When Pb3Bi(PO4)3 (#9) (at the r2SCAN geometry) is calculated with PBE0, the theoretical smallest direct band-gap energy Eg,dir is 5.84 eV. When bcc Na is calculated with BLYP, the c33 is 8.0 GPa, the c44 is 5.6 GPa and the c66 is 5.6 GPa. Experimentally, it has a C44 of 4.2 GPa (bcc). When Ti2CS (P63/mmc) is calculated with optB86b-vdW, the speed of sound for longitudinal waves is 8.91 km/s, the speed of sound (shear) is 5.44 km/s and the θD is 772 K. In the lab, it shows a longitudinal speed of sound of 8.2 km/s (hexagonal 211 MAX phase, ceramic, 300 K, ultrasonic echo-pulse), a transverse speed of sound of 5.2 km/s (hexagonal 211 MAX phase, ceramic, 300 K, ultrasonic echo-pulse) and a Debye temperature of 611 K (211 MAX phase, calorimetric). We ran MACE-MPA-0 (a learned potential that was trained on PBE), at its own relaxed structure and not DFT's on PtCu3 (Pm-3m) and found that its atomic volume is 13.0 A^3/atom. When CsDyCdSe3 (#63) (lattice parameters and atomic positions from r2SCAN+rVV10) is calculated with TASK (remark: 4f levels left out), the theoretical band-gap energy is 3.67 eV. In the lab, CsDyCdSe3 (Cmcm) shows a band gap of 2.57 eV (single crystal, (010) face). When calcite-type VBO3 (#167) is calculated with BLYP, the enthalpy of formation is -2.44 eV atom⁻¹. We ran SCAN on orthorhombic ZnSb (#61) and found that its isotropic modulus of rigidity is 33.4 GPa, its isotropic modulus of elasticity E is 83.7 GPa, its Poisson coefficient ν in the isotropic approximation is 0.251, its c11 is 98.3 GPa, its c12 is 34.0 GPa and its c13 is 34.6 GPa. Measurements on ZnSb (Pbca) find a shear modulus of 30.6 GPa (polycrystal, 295 K, from ultrasonic speeds and density), a Young's modulus of 80.6 GPa (single crystal, 300 K, Hill average of ultrasonic elastic constants) and a Poisson's ratio of 0.253 (single crystal, 300 K, Hill average of ultrasonic elastic constants). We ran OFR2 on NaI (Fm-3m) and found that its isotropic modulus of rigidity is 10.0 GPa, its isotropic modulus of elasticity E is 25.4 GPa, its Poisson coefficient ν in the isotropic approximation is 0.265, its c11 is 38.1 GPa, its c12 is 8.0 GPa and its c13 is 8.0 GPa. Experimentally, it has a shear modulus of 8.4 GPa, a Young's modulus of 22 GPa, a Poisson's ratio of 0.271 (rock salt, single crystal, 295 K, Hill average of single-crystal constants, ultrasonic pulse), a C11 of 30.25 GPa and a C12 of 8.8 GPa (295 K). When AgCd2GaS4 (#31) is calculated with rev-vdW-DF2, the a-axis lattice constant is 8.167 Å, the lattice parameter b is 6.937 Å and the lattice parameter c is 6.650 Å. As measured, it has a = 8.139, b = 6.939, c = 6.601 Å (293 K, diffraction, on the paper's own axes). When Na3WO4Cl (#129) (at the r2SCAN geometry) is calculated with G0W0 from PBE, the theoretical band-gap energy is 7.38 eV. We ran vdW-DF3-opt2 on Fe2(SeO3)3 (#176) (remark: in its own antiferromagnetic order) and found that its net magnetic moment μ is 0.00 μB/atom. We ran revTPSS on FeB-type TiSi (Pnma) and found that its enthalpy of formation is -0.89 eV atom⁻¹. When TiSi (Pnma) is measured, the formation enthalpy is -39.2 kcal/mol (orthorhombic). We ran PBE on Eu3Fe5O12 (#230) and found that its net magnetic moment μ is 0.65 μB/atom. As measured, it has a saturation moment per atom of 0.139 μB (garnet, 0 K). When uvarovite garnet Ca3Cr2Si3O12 is calculated with RPBE, the isotropic modulus of rigidity is 80.4 GPa, the isotropic modulus of elasticity E is 200 GPa, the Poisson coefficient ν in the isotropic approximation is 0.245, the c11 is 253 GPa, the c12 is 69.3 GPa and the c13 is 69.3 GPa. Measurements on it find a shear modulus of 92 GPa (uvarovite, garnet, single crystal, 298 K), a C11 of 304 GPa (uvarovite, garnet, single crystal, 298 K) and a C12 of 91 GPa (uvarovite, garnet, single crystal, 298 K). When CaV2O6 (C2/m) is calculated with BEEF-vdW, the theoretical band-gap energy is 2.73 eV. We ran rVV10 on rock-salt TiN (Fm-3m) and found that its speed of sound for longitudinal waves is 9.85 km/s, its speed of sound (shear) is 5.85 km/s and its θD is 900 K. In experiments on it, the longitudinal speed of sound is 9.4 km/s (Brillouin scattering), the transverse speed of sound is 5.72 km/s (Brillouin scattering) and the Debye temperature is 650 K. When Be4B (#129) is calculated with revPBE+D3, the c33 is 360 GPa, the c44 is 205 GPa and the c66 is 122 GPa. We ran PBE+U on helvine (Be3Mn4Si3O12S) and found that its Mn spin moment is 4.13 Bohr magnetons. When K2Ca(CO3)2 (#166) is calculated with r2SCAN, the theoretical smallest direct band-gap energy Eg,dir is 5.13 eV. We ran G0W0 from r2SCAN on orthorhombic GeS (lattice parameters and atomic positions from r2SCAN+rVV10) and found that its theoretical band-gap energy is 1.86 eV. As measured, it has a band gap of 1.8 eV (300 K). When B1 RbI is calculated with r2SCAN0, the θD is 114 K. Measurements on RbI (Fm-3m) find a Debye temperature of 103 K (from elastic constants). When BaIn2O4 (#14) is calculated with rev-vdW-DF2, the a-axis lattice constant is 10.450 Å, the lattice parameter b is 5.875 Å, the lattice parameter c is 14.517 Å and the interaxial angle β is 109.86 °. When L10 PtHg is calculated with MS2, the atomic volume is 17.1 A^3/atom. As measured, PtHg (P4/mmm) has a volume of 16.88 Å³/atom (diffraction). When full-Heusler Co2TiGa is calculated with optB86b-vdW, the enthalpy of formation is -0.54 eV atom⁻¹. Experimentally, it has a formation enthalpy of -216.8 kJ/mol (powder, 298 K, high-temperature direct synthesis calorimetry).